Calculated properties

r2SCAN+SOC predicts that Ag4Cu3 (100) [#107] (5.6-Å-thick slab) (remark: doubtful: it includes the strain energy of another functional's geometry) has a surface energy of 1.2 J/m^2.
GAM predicts that Pt3Ag2 [I4/mmm] has an electronic density of states near the Fermi level (within about 0.2 eV) of 1.129 states/eV per atom.
PET-OMAD-S (machine-learned potential) predicts that Ba2GaSe (001) [#63] (9.0-Å-thick slab) has a surface energy of 0.5 J/m^2.
MACE-MPA-0 (machine-learned potential) gives Ti2FePtSb2 [#122] a bulk modulus B of 160 GPa.
GGA-PBEsol predicts that MgMn2F6 (0001) [#148] (10.1-Å-thick slab) has an electron affinity (EA) of 3.4 eV.
r²SCAN gives a tantalum-for-titanium substitution (TaTi) in TiZn [#123] (1 of 16 replaced) an electronic density of states near the Fermi level (within about 0.4 eV) of 0.909 states/eV per atom.
DFT-LDA predicts that ScMoO4F [#12] (remark: doubtful: it includes the strain energy of another functional's geometry) has a formation energy of -3.0 eV per atom.
TM gives SrCa2Pd2 (100) [#127] (3.9-Å-thick slab) (remark: doubtful) an electronic density of states near the Fermi level (within about 0.2 eV) of 0.408 states/eV per atom.
Measurements on GaSe (P63mc) find a = 3.755, c = 31.99 Å (4-layer polytype, crystal structure determination). r2SCAN+D3(BJ) gives δ-GaSe [#186] a unit cell dimension a of 3.754 angstrom and a unit-cell parameter c of 32.19 angstrom.
HSE gives FeRh4ZnSn2 [P4/mmm] an electronic density of states near the Fermi level (within about 0.4 eV) of 0.299 states/eV per atom, a spin polarisation in the vicinity of the Fermi level of -32.63 % and a largest local spin magnetic moment μ_spin of 3.663 Bohr magnetons.
BEEF-vdW predicts that SrSn2Te3 [#71] has a hole effective mass (harmonic mean over directions) of 0.150 m₀.
r2SCAN+D4+SOC predicts that a neutral Cu interstitial in Ba3Sr3As4P2 [P-62m] (36-atom cell, from the pure elements) (remark: doubtful: it includes the strain energy of another functional's geometry) has a formation energy E_f of 1.9 eV.
HSE gives Ir8Pt (101) [#139] (10.4-Å-thick slab) a computed energy gap of 0.0 eV.
GGA-PBEsol predicts that the (010) surface of Ga2SeTe2 [Cc] (14.0 Å film) has a surface energy of 0.5 J/m^2.
HISS predicts that SrAuBiSe3 (010) [#11] (12.2-Å-thick slab) has an ionization potential (IP) of 6.0 eV.
Experimentally, undoped LiO (P63/mmc) has an optical gap of 3.0 eV (powder, 295 K, UV/Vis diffuse reflectance). DSH predicts that Sc substituting for Li (site 1 of 2) in hexagonal LiO [P63/mmc] (1 in 16) has a computed largest energy gap near the Fermi level of 5.112 eV, a computed gap between the highest occupied and lowest unoccupied levels of 5.112 eV, a net spin magnetisation per cell of 2 Bohr magnetons and a largest local spin magnetic moment μ_spin of 0.702 Bohr magnetons.
HSE12s predicts that Bi substituting for Sb in MgPt7Sb2P2 [C2/m] (1 in 8) (remark: doubtful) has an electronic density of states near the Fermi level (within about 0.4 eV) of 0.343 states/eV per atom.
GGA-PBEsol predicts that CaPd2SiP [#107] (remark: without LO-TO splitting) has a highest Γ-point phonon frequency of 434 1/cm.
PET-OMAD-S (machine-learned potential) predicts that KNaPdSe2 [Cmc21] has a lowest ω_opt(Γ) (< 0 if imaginary) of 37.93 1/cm.
vdW-DF2 gives TaPd5Zn4 (110) [#123] (8.0-Å-thick slab) (remark: doubtful: it includes the strain energy of another functional's geometry) a surface energy of 1.0 J/m^2.
HSE gives a (10-10) slab of Rb2AgRhCl6 (~12 Å thick, indexed on the ordered crystal's axes) an ionization potential (IP) of 5.9 eV.
HSE gives a cadmium-for-titanium substitution (CdTi) in Ti2Ag [#139] (25% Cd substitution) an electronic density of states near the Fermi level (within about 0.4 eV) of 0.590 states/eV per atom.
GGA-PBEsol predicts that MnFe4PtNi2 (010) [#8] (6.8-Å-thick slab) has a surface energy of 2.4 J/m^2.
HSE predicts that Ag2In5Sn (010) [#8] (4.8-Å-thick slab) has a work function of 4.0 eV.